How well do first-principles methods describe half-Heusler DyAuPb?

Lattice constant a
- calculated, DFT (PBEsol): 6.777 Å
- experiment: 6.728 Å (diffraction)

Volume
- calculated, MACE-MPA-0 (machine-learned potential): 26.69 Å³/atom
- calculated, MS-B86bl: 26.55 Å³/atom
- calculated, PBEsol+U: 25.79 Å³/atom
- calculated, r2SCAN meta-GGA: 25.92 Å³/atom
- calculated, DFT (PBEsol): 25.94 Å³/atom
- experiment: 25.38 Å³/atom (diffraction)